First-principles data

When TiTe2 (P-3m1) is measured, the volume is 26.76 Å³/atom (diffraction). We ran DFT (LDA) on TiTe2 in Fdd2 and found that its mean atomic volume is 27.1 Å³/atom.
When tetragonal CsMg₄PAs₂ in #123 is calculated with DD-PBE0, the calculated lowest direct band-gap energy E_dir is 2.196 eV.
We ran SevenNet-0 (machine-learned potential) on hexagonal KLiTe in #187 (remark: without LO-TO splitting) and found that its highest-frequency Γ mode without LO–TO splitting is 304 1/cm.
In experiments on CdGeO3 (C2/c), the volume is 13.41 Å³/atom (diffraction). We ran MACE-MPA-0 (machine-learned potential) on ilmenite-type CdGeO₃ and found that its mean atomic volume is 11.8 Å³/atom.